antifluorite dipotassium monosulfide by PBE -> mean atomic volume 34.7 A^3/atom; vs expt.: volume = 33.65 Å³/atom (diffraction)
TiVO4 (space group Cmmm) by SevenNet-l3i5 (machine-learned potential) -> mean atomic volume 10.5 A^3/atom
rhombohedral AlBi2FeO6 (space group R3) by PET-OMat-S (machine-learned potential) -> mean atomic volume 12.1 A^3/atom
orthorhombic PtF4 (platinum(IV) fluoride) (space group Fdd2) by PBE -> mean atomic volume 13.7 A^3/atom; vs expt.: volume = 12.71 Å³/atom (293 K, diffraction)
orthorhombic Cd2HgSTe2 (space group Imm2) by Stillinger-Weber (force field) -> mean atomic volume 30.7 A^3/atom
double perovskite Ba2ScTaO6 (space group Fm-3m) by PBE -> mean atomic volume 14.3 A^3/atom
CsH2AsO4 (space group P21/m) by MACE-MPA-0 (machine-learned potential) -> mean atomic volume 16.7 A^3/atom; vs expt.: CsH2AsO4 (Fdd2): volume = 15.72 Å³/atom (diffraction)
tetragonal BrClLi2 (space group P4/mmm) by PBEsol -> mean atomic volume 18.1 A^3/atom
monoclinic Si4VW (space group C2/m) by PET-OMAD-S (machine-learned potential) -> mean atomic volume 13.0 A^3/atom
W2Mo2Te3SSe4 (space group Pm) by PET-OMAD-S+D3(BJ) (machine-learned potential) -> mean atomic volume 20.0 A^3/atom
trigonal MgSSeZn (space group P3m1) by PBE+D3(BJ) -> mean atomic volume 22.5 A^3/atom
L10 FeNi by AM05 -> mean atomic volume 10.7 A^3/atom; vs expt.: volume = 11.49 Å³/atom (diffraction)
orthorhombic Ag3AuCs4O4 (space group Fmm2) by PBEsol -> mean atomic volume 26.2 A^3/atom
KBr (space group Pm-3m) by SevenNet-l3i5 (machine-learned potential) -> mean atomic volume 33.0 A^3/atom; vs expt.: KBr (Fm-3m): volume = 35.69 Å³/atom (diffraction)
tetragonal CaH4Rb2 (space group I4/mmm) by PET-MAD-S 1.6 (machine-learned potential) -> mean atomic volume 21.2 A^3/atom; vs expt.: volume = 21.43 Å³/atom (diffraction)
monoclinic NbO10TaV2 (space group Pm) by r²SCAN -> mean atomic volume 15.2 A^3/atom
orthorhombic FeNiTe2Tl (space group F222) by PBEsol -> mean atomic volume 22.3 A^3/atom
rutile-type silicon(IV) oxide by MACE-MPA-0 (machine-learned potential) -> mean atomic volume 8.1 A^3/atom; vs expt.: volume = 7.77 Å³/atom (300 K, diffraction)
monoclinic HfN6Ti3Zr2 (space group C2/m) by PBEsol -> mean atomic volume 10.6 A^3/atom
Sr2HfTiO6 (space group I4/m) by PBE+U -> mean atomic volume 13.2 A^3/atom
cubic CaMgO8Rh4 (space group F-43m) by SevenNet-0 (machine-learned potential) -> mean atomic volume 12.3 A^3/atom
fluorite-type cobalt disilicide by PBEsol -> mean atomic volume 12.5 A^3/atom; vs expt.: volume = 12.87 Å³/atom (diffraction)
Ga2AsCl (space group Pmn21) by PBEsol (remark: doubtful: the cell's symmetry or starting geometry may have kept it from a lower structure) -> mean atomic volume 21.0 A^3/atom
orthorhombic IrO4Ru (space group Cmmm) by r²SCAN -> mean atomic volume 10.6 A^3/atom
orthorhombic MoS4Zr (space group Pmmn) by LDA -> mean atomic volume 18.5 A^3/atom
HfZrO4 (space group P21/m) by SevenNet-l3i5 (machine-learned potential) -> mean atomic volume 11.5 A^3/atom
tetragonal MgO2Pb (space group P4mm) by LDA -> mean atomic volume 16.4 A^3/atom
NiAs-type CrTe (space group P63/mmc) by PBEsol -> mean atomic volume 21.3 A^3/atom; vs expt.: volume = 21.31 Å³/atom (diffraction)
D022 Ga3Nb by MACE-MPA-0 (machine-learned potential) -> mean atomic volume 15.8 A^3/atom; vs expt.: volume = 15.65 Å³/atom (293 K, diffraction)
C49 hafnium disilicide (space group Cmcm) by MACE-MPA-0 (machine-learned potential) -> mean atomic volume 16.1 A^3/atom; vs expt.: volume = 16.23 Å³/atom (diffraction)
rhombohedral SSn2Te (space group R-3m) by PBEsol -> mean atomic volume 26.9 A^3/atom
monoclinic H4MgO4Zn (space group C2/m) by PBE+D4 -> mean atomic volume 8.0 A^3/atom